DFT results

Ga2SeS (space group P-6m2, #187)
functional: rev-vdW-DF2
calculated electronic band gap: 0.91 eV

rock-salt ZrN (space group Fm-3m), +2.4% biaxial strain in the (001) plane
functional: PET-MAD-S 1.6 (machine-learned potential)
strain-induced change in total energy: 21.39 meV per atom
mean biaxial stress (tension positive): 11.14 GPa

W3TaTi2 (space group P3m1, #156)
functional: r2SCAN
lattice parameter along the a axis: 4.509 angstrom
unit-cell edge length c: 5.588 angstrom
ρ_calc: 13.98 g cm⁻³
average nearest-neighbour interatomic distance: 2.741 angstrom
d_min(Ta–first shell): 2.732 angstrom
distance from Ta to its farthest first-shell neighbor: 3.273 angstrom

VOF3 (space group Pnc2), +1.5% biaxial strain in the (100) plane
functional: PET-OMat-S+D3(BJ) (machine-learned potential)
V/N: 14.1 Å³/atom
experimental value: unstrained VOF3 (P21/c): volume 13.02 Å³/atom (183 K, diffraction)

SbSc3O6 (space group R3, #146)
functional: PBEsol
V/N: 12.3 Å³/atom

Ga2NP (space group P3m1), at 5 GPa
functional: PBE
mean density of states in a window of roughly ±0.2 eV centred on EF: 0.077 states/eV per atom

pyrite-type SnO2 (space group Pa-3, #205)
functional: RPBE
calculated electronic band gap: 0.55 eV
experimental value: SnO2 (P42/mnm): band gap 3.5 eV (n-type electrode)

β-RuNb
functional: PBEsol
V/N: 15.4 Å³/atom
experimental value: volume 16.14 Å³/atom (diffraction)

AgTi (space group Pm-3m, #221), at the lattice parameters of MgAg
functional: PBEsol
net spin moment: 0.52 Bohr magnetons per atom

CsBMo2O8 (space group P-3m1)
functional: SevenNet-l3i5 (machine-learned potential)
lowest zone-center optical phonon frequency (negative if imaginary): -309.5 cm^-1

Al2Ga3N5 (space group Imm2, #44)
functional: PBE+D3+SOC
calculated electronic band gap: 2.74 eV
experimental value: Al0.4Ga0.6N (alloy, wurtzite, P63mc): band gap 4.22 eV (film, 295 K, optical transmission)

Rb3CrCl6 (space group I4/mmm)
functional: LDA+U
net spin moment: 0.30 Bohr magnetons per atom

hexagonal LaBr3
functional: PBE
lattice parameter along the a axis: 8.142 angstrom
unit-cell edge length c: 4.503 angstrom
ρ_calc: 4.865 g cm⁻³
average nearest-neighbour interatomic distance: 3.105 angstrom
experimental value: a = 7.97, c = 4.51 Å (Y(OH)3 type), density 5.057 g/cm³ (298 K)

Ga2AlP3 (space group I-4m2)
functional: r2SCAN+D3(BJ)
single-crystal elastic constant C13: 67.95 GPa
single-crystal elastic constant C33: 142.8 GPa
single-crystal elastic constant C44: 69.85 GPa
νH: 0.255
Vickers hardness (empirical model): 8.261 GPa
isotropic aggregate VP: 6.859 km s⁻¹

NbNaO3 (space group Pm-3m, #221)
functional: HSE06
calculated electronic band gap: 2.88 eV
experimental value: optical gap 3.29 eV (cubic, powder, polymerised gel synthesis, UV-visible absorption)

Pt2GeSi (space group Pmn21, #31), biaxially strained by +0.5% in the (010) plane
functional: PET-OMat-S (machine-learned potential)
strain-induced change in total energy: 0.432 meV per atom
mean biaxial stress (tension positive): 0.840 GPa

Zn5HgSe2Te4 (space group P3m1, #156)
functional: LDA
remark: doubtful: the gap is so narrow that the bands may be inverted
CBM effective mass: 0.05 m_e

Zr3HfSe8 (space group Pm, #6)
functional: PBEsol
V/N: 22.5 Å³/atom

SnZn2Cd (space group F-43m, #216)
functional: PBEsol
calculated electronic band gap: 0.00 eV

ZnMgO2 (space group Cm, #8), pressurized to 2 GPa
functional: PBEsol
calculated Eg (direct): 1.907 eV
experimental value: ZnMgO2 (alloy, P63mc): band gap 4.5 eV (film)

Zn4BaSi3 (space group P4/mmm, #123)
functional: SevenNet-l3i5 (machine-learned potential)
bulk modulus K: 58 GPa

Sn2NaAs2 (space group R-3m, #166), +1.5% biaxial strain in (0001), no Poisson relaxation
functional: PBEsol
calculated electronic band gap: 0.00 eV
experimental value: unstrained Sn2NaAs2 (R-3m): band gap 0 eV (metallic, no gap)

MoCrTi4N6 (space group C2/m, #12)
functional: r2SCAN
net spin moment: 0.18 Bohr magnetons per atom

BiSnInAg9 (space group P3m1, #156), biaxially strained by +2% in the (0001) plane
functional: PBE
mean density of states in a window of roughly ±0.4 eV centred on EF: 0.341 states/eV per atom
strain-induced change in total energy: 3.854 meV per atom
mean biaxial stress (tension positive): 1.621 GPa

Ti5Te4 (space group I4/m, #87)
functional: r2SCAN
lattice parameter along the a axis: 10.20 angstrom
unit-cell edge length c: 3.755 angstrom
ρ_calc: 6.379 g cm⁻³
average nearest-neighbour interatomic distance: 2.796 angstrom
experimental value: a = 10.164, c = 3.772 Å (tetragonal)

Ni3MgK4F12 (space group Im-3m, #229)
functional: r2SCAN
largest atomic spin magnetic moment: 1.760 μB

MnCl3, 2D sheet, at the lattice parameters of TiCl3
functional: LDA
net spin moment: 1.00 Bohr magnetons per atom

RbNaVO3 (space group Cmcm)
functional: PBE+U
formation enthalpy: -2.29 eV atom⁻¹

2H-WSe2, biaxially strained by -1% in the (0001) plane
functional: PBEsol
CBM effective mass: 0.41 m_e

Al3Ag3Ni2 (space group P4mm, #99)
functional: PBEsol
V/N: 14.3 Å³/atom

Al2CS (space group R3m, #160), biaxially strained by -2.4% in the (0001) plane
functional: PBEsol
calculated Eg (direct): 1.556 eV

CsMnAsO4 (space group Pnma)
functional: PBE+U
calculated k-mesh bandgap (can be wider than the actual bandgap, values under 0.1 eV given as 0): 2.40 eV